1. HfN in P63/mmc, +1% biaxial strain in the (0001) plane, other dimensions held: PBEsol density of states at the Fermi level 0.271 states/eV per atom, energy relative to the unstrained cell 4.556 meV/atom, mean in-plane stress, positive in tension 6.849 GPa
2. In2GaAlSb4 in Pmm2, -2% uniaxial strain along [010]: LDA (remark: doubtful: the gap is so narrow that the bands may be crossed or inverted) calculated smallest direct gap 0.056 eV
3. YSc2GaN4 in I4/mmm, on the lattice of YSc2InN4: PET-OMat-S (machine-learned potential) (remark: without LO-TO splitting) top optical phonon 472 cm⁻¹
4. IrTi in Pm-3m: r2SCAN (remark: doubtful: the cell is unstable against strain in DFT) elastic constant C11 0.62 GPa, elastic constant C12 355.4 GPa, elastic constant C44 83.92 GPa
5. TiIrSi2 in Pmc21: TPSS energy of formation -0.57 eV per atom
6. CsCl-type YZn, +2% biaxial strain in the (111) plane: PBEsol (remark: without LO-TO splitting) top optical phonon 152 cm⁻¹
7. CPb3 in P-4m2: SCAN (remark: doubtful: it includes the strain energy of another functional's geometry) energy of formation 0.85 eV per atom
8. ordered Ge0.25Si0.75O2 in P2/m, -0.8% uniaxial strain along [100]: PET-OMat-S (machine-learned potential) energy relative to the unstrained cell 0.486 meV/atom, uniaxial stress, positive in tension -2.333 GPa
9. Ca2TiGeN4 in I-4, -2% uniaxial strain along [100]: PBEsol volume 13.7 Å³ per atom
10. ordered Zr0.4Ti0.6 in R-3m: PET-OMat-S (machine-learned potential) (remark: without LO-TO splitting) top optical phonon 182 cm⁻¹
11. In6P2As3Sb in P3m1, +1% biaxial strain in the (0001) plane: PBEsol volume 22.9 Å³ per atom
12. LuTl3 in Pm-3m: rSCAN (remark: doubtful) density of states within about 0.2 eV of the Fermi level 0.433 states/eV per atom
13. BiAl3O6 in R3: PBE calculated band gap 2.73 eV
14. ordered Hf0.5Ti0.5S2 in P-4m2: HSE03 calculated smallest direct gap 0.959 eV
15. PtNi3GeSi3 in Pm, at 9 GPa: PBE volume 12.8 Å³ per atom
16. marcasite FeS2 in Pnnm, +3% biaxial strain in the (001) plane, other dimensions held: HSE06 calculated smallest direct gap 2.609 eV
17. CdZn3O4 in R3m, +1.5% biaxial strain in the (0001) plane, other dimensions held: PBEsol energy relative to the unstrained cell 4.653 meV/atom, mean in-plane stress, positive in tension 3.963 GPa
18. ordered CdSe0.5Te0.5 in R3m: MACE-MPA-0 (machine-learned potential) elastic Debye temperature 161.2 K
19. MoFe2B4 in Immm, -1.5% uniaxial strain along [010], other dimensions held: r2SCAN density of states within about 0.2 eV of the Fermi level 0.389 states/eV per atom, spin polarisation near the Fermi level -45.13 %, largest spin moment on one atom 1.157 μB
20. NaAu4Sb2 in R-3m: PET-OMAD-S (machine-learned potential) lowest optical phonon at the zone centre (negative if imaginary) 35.04 cm⁻¹
21. RuCu2 in Fm-3m, on the lattice of CoCu2: PBEsol (remark: doubtful) density of states within about 0.2 eV of the Fermi level 0.743 states/eV per atom, spin polarisation near the Fermi level -21.88 %
22. thiospinel ZnCr2S4: PBEsol calculated band gap 0.00 eV
23. TlCN2 in P63/mmc: PET-OMAD-S (machine-learned potential) energy of formation 0.36 eV per atom
24. TaW3S7Te in Cm: r2SCAN+D3(BJ) lattice constant a 25.82 Å, lattice constant b 3.255 Å, lattice constant c 5.628 Å, density 7.801 g/cm³, mean distance to the nearest neighbour 2.437 Å, β of the conventional cell 102.5 °
25. Mn2Ni in P4/nmm: MACE-MPA-0 (machine-learned potential) lowest optical phonon at the zone centre (negative if imaginary) 93.06 cm⁻¹
26. Cs2TaNbO6 in P4/mmm: MACE-MPA-0 (machine-learned potential) lowest optical phonon at the zone centre (negative if imaginary) -340.5 cm⁻¹
27. HfSnS4 in P-3m1: optB88-vdW shear modulus (Hill average) 24.68 GPa, Young's modulus (Hill average) 61.05 GPa, elastic constant C11 136.3 GPa, elastic constant C12 30.17 GPa, elastic constant C13 12.52 GPa
28. Sc2PBr in Fmmm, at 3 GPa: SCAN density of states within about 0.2 eV of the Fermi level 0.567 states/eV per atom
29. Al3As2Sb in P3m1: revPBE+D3(BJ) transverse speed of sound in a polycrystal 3.059 km/s, elastic Debye temperature 350.5 K
30. TiSiC2 in R3m, +2% biaxial strain in the (0001) plane: GW (G₀W₀@PBEsol) calculated smallest direct gap 2.018 eV
31. macedonite (PbTiO3), -1% biaxial strain in the (110) plane: PBE (remark: doubtful: it relaxed to a cell whose proportions differ from the given one's by over 8%) volume 13.8 Å³ per atom [lab value: unstrained PbTiO3 (P4mm): volume = 12.68 Å³/atom (298 K, diffraction)]
32. AlSbNP in P3m1: r2SCAN+rVV10 density of states within about 0.2 eV of the Fermi level 0.137 states/eV per atom